Calculated properties

Formula; Space group; Case; measured; Functional; Remark; Result
Sc2YN3; P21/m, no. 11; -; -; LDA; -; volume 11.9 Å³ per atom
Bi2Li5Na; P3m1, no. 156; fixed NaLi5Sb2 cell; -; PET-OMat-S+D3(BJ) (machine-learned potential); -; "shear modulus (Hill average) 22.51 GPa; Young's modulus (Hill average) 55.23 GPa; elastic constant C11 77.91 GPa; elastic constant C12 20.22 GPa; elastic constant C13 8.38 GPa; elastic constant C33 74.53 GPa"
Y2EuO4; Fd-3m, no. 227; -; -; PBE+U; -; magnetic moment 1.00 μB per atom
cubic CsSnI3; Pm-3m; -2.4% biaxial strain in the (111) plane, other dimensions held; -; GGA-PBE; doubtful; energy relative to the unstrained cell 6.680 meV/atom
Cu2MgS2Se; P3m1, no. 156; -; -; SevenNet-0 (machine-learned potential); -; formation energy -0.50 eV per atom
rock-salt hafnium monoboride; -; -; -; GGA-PBE; -; volume 14.2 Å³ per atom
Ga4InP5; Imm2, no. 44; -; -; TASK; -; calculated smallest direct gap 2.452 eV
InGa3Sb4; R3m; -; -; PET-OMAD-S (machine-learned potential); -; bulk modulus 46 GPa
MoNbN2; P-3m1, no. 164; (10-10)-plane biaxial strain: +1%; -; GGA-PBEsol; -; volume 10.3 Å³ per atom
AlGaZr4C2; P-6m2, no. 187; -; -; GGA-PBE; -; formation energy -0.75 eV per atom
zinc-blende gallium(III) nitride; -; -; "C11 = 285 GPa (4.7 K, picosecond acoustics); GaN (F-43m): Young's modulus = 293 GPa (film, Berkovich nanoindentation), C12 = 149 GPa (film, 515 nm, 295 K, surface Brillouin scattering), C44 = 157.7 GPa (film, 515 nm, 295 K, surface Brillouin scattering); GaN (P63mc): shear modulus = 123 GPa (isotropic average of measured elastic constants), Poisson's ratio = 0.23 (biaxial strain, survey of literature data, x-ray lattice strain)"; SevenNet-0 (machine-learned potential); -; "shear modulus (Hill average) 85.05 GPa; Young's modulus (Hill average) 221.0 GPa; elastic constant C11 248.1 GPa; elastic constant C12 151.1 GPa; elastic constant C44 123.8 GPa; Poisson's ratio (Hill average) 0.299"
hcp elemental silver; -; (0001)-plane biaxial strain: -2.4%; -; PET-OMAD-S (machine-learned potential); -; lowest optical phonon at the zone centre (negative if imaginary) 68.07 cm⁻¹
W2Mo2Ge3Si5; Amm2; -; -; MACE-MPA-0 (machine-learned potential); -; formation energy -0.26 eV per atom
TiRuSrBaO6; F-43m, no. 216; -; -; HSEsol; -; magnetic moment 0.20 μB per atom
AlTi4N3 MAX phase; -; (0001)-plane biaxial strain: -0.8%; -; GFN1-xTB (tight binding); -; "energy relative to the unstrained cell 1.488 meV/atom; mean in-plane stress, positive in tension -3.053 GPa"
WC-type molybdenum mononitride; -; -; -; PET-OMat-S (machine-learned potential); without LO-TO splitting; highest zone-center phonon 428 cm⁻¹
CSi3; Pmn21; -; -; GGA-PBE; without LO-TO splitting; highest zone-center phonon 721 cm⁻¹
Ge3Sc2Se3Te3; C2/m; +1.6% uniaxial strain along [001]; -; GGA-PBE; doubtful: the gap is so narrow that the bands may be inverted; electron effective mass 0.61 electron masses
CsKMnF6; F-43m; -; -; GGA-PBEsol; -; "density 3.569 g/cm³; mean distance to the nearest neighbour 2.092 Å; lattice constant a 8.593 Å; mean distance from the K site to its 12 nearest neighbours 3.056 Å"
Ga2Al2NP3; Pm; -; -; GGA-PBE; -; energy relative to the C2 order 1.043 meV/atom
NiPt5Co10; Pm, no. 6; -; -; GGA-PBEsol; -; "density 13.98 g/cm³; mean distance to the nearest neighbour 2.473 Å; lattice constant a 4.457 Å; lattice constant b 5.214 Å; lattice constant c 8.298 Å; β of the conventional cell 90.00 °"
Co3Fe3Si2; R3m, no. 160; (0001)-plane biaxial strain: +1%; unstrained Fe1.5Co1.5Si (alloy, Fm-3m): saturation moment per atom = 1.405 μB (1.8 K, SQUID magnetometry); BLYP; -; magnetic moment 1.31 μB per atom
B2 FeCo; -; under an applied pressure of 3 GPa; FeCo (Pm-3m) at ambient pressure: volume = 11.66 Å³/atom (diffraction); GGA-PBE; -; volume 11.4 Å³ per atom
CoPtFe2; I4/mmm, no. 139; -; -; GGA-PBEsol; -; "density 12.51 g/cm³; mean distance to the nearest neighbour 2.577 Å; lattice constant a 3.654 Å; lattice constant c 7.270 Å; mean distance from the Co site to its 12 nearest neighbours 2.579 Å"